DFT-PBEsol run on InGa5P6 (P31m) finished: hole effective mass mh* harmonically averaged over directions = 0.242 mₑ, Hill shear modulus = 47.79 GPa, Hill-averaged Young's modulus = 119.9 GPa, C11 = 150.6 GPa, C12 = 53.13 GPa
hybrid DFT (HSE06) run on Ag3O2 (R-3m) finished: N(E) within ~0.4 eV of EF = 0.443 states/eV per atom, highest Γ-point phonon frequency of the simulation cell = 586.1 cm-1
DFT-PBEsol run on Ru2NiPdP2 (P-4m2) finished: highest Γ-point phonon frequency of the simulation cell = 457.9 cm-1, mixing energy relative to RuPdP and RuNiP in the F-43m structure = 17.23 meV/atom
DFT (r2SCAN) run on D022 tantalum trialuminide, +1% biaxial strain in the (001) plane finished: mean atomic volume = 15.9 A^3/atom [measured: unstrained TaAl3 (I4/mmm): volume = 15.75 Å³/atom (293 K, diffraction)]
DFT-PBEsol run on In2GaAlSe4 (C2) finished: me* = 0.31 mₑ
HISS run on Au2Ga2S3Se (R3m) finished: calculated E_gap = 0.00 eV
hybrid DFT (HSE06) run on BaSrS2O8 (R-3) finished: mean atomic volume = 14.9 A^3/atom
DFT-PBEsol run on CaSn2S3 (P-3m1) finished: softest optical mode frequency at q = 0 (negative if unstable) = 58.11 cm-1
rev-vdW-DF2 run on Sn2Ge2STe2Se (Pm) finished: heat of formation = -0.31 eV atom⁻¹
WC run on MoPdZn2 (P4/mmm) finished: N(E) within ~0.2 eV of EF = 0.498 states/eV per atom, average vF = 5.540 10⁵ m/s
SCAN+rVV10 run on Zr2TaNb5O12 (P1) finished: calculated smallest direct gap = 1.452 eV
hybrid DFT (HSE06) run on Cu2Ga3 (P-3m1) (remark: without LO-TO splitting) finished: ω_max(Γ) = 223 cm-1
DFT (LDA) run on NaLiMg2I6 (Cm) (remark: doubtful: it includes the strain energy of another functional's geometry) finished: heat of formation = -1.38 eV atom⁻¹
DFT-PBEsol run on NiPtAl2 (Fm-3m) finished: N(E) within ~0.2 eV of EF = 0.387 states/eV per atom, average vF = 7.971 10⁵ m/s, Hill shear modulus = 47.95 GPa, Hill-averaged Young's modulus = 132.6 GPa, C11 = 206.2 GPa, C12 = 178.1 GPa
PET-MAD-S 1.6+D3(BJ) (machine-learned potential) run on Ba4Se3Te (I4/mmm), +0.5% uniaxial strain along [110] finished: energy relative to the unstrained structure = 0.179 meV/atom, tension-positive uniaxial stress = 0.273 GPa
hybrid DFT (HSE06) run on Cu2MnSiSe4 (I-42m) finished: mean atomic volume = 22.1 A^3/atom
DFT (r2SCAN) run on Ti3AlC (Pm-3m) finished: incompressibility = 162 GPa [measured: bulk modulus = 140.4 GPa (powder)]
r2SCAN+D3(BJ) run on Na2SnGeTe4 (Fmm2) finished: me* = 0.27 mₑ
DFT (LDA) run on RbLiS (P4/nmm) finished: calculated smallest direct gap = 2.993 eV
DFT (r2SCAN) run on MoZn3Ga3 (R-3m) (remark: doubtful: the k-mesh, or the interpolation on it, may be too coarse) finished: phonon-limited basal-plane resistivity at 300 K = 41.86 micro-ohm cm, phonon contribution to the c-axis resistivity at 300 K = 74.91 micro-ohm cm, electron-phonon coupling strength λ = 1.025, average distance an electron travels between collisions at 300 K = 2.616 nm
hybrid DFT (HSE06) run on Sc3Bi2AgSe8 (R3m) finished: calculated E_gap = 1.72 eV
optB88-vdW run on Cs2SrSn2Se4 (C2/m) finished: me* = 0.33 mₑ
N12 run on Y2ZrP3 (I4/mmm), -0.5% biaxial strain in the (001) plane finished: mean atomic volume = 19.6 A^3/atom
r2SCAN+D3(BJ) run on In2Sc3P4N (Cm) finished: heat of formation = -0.97 eV atom⁻¹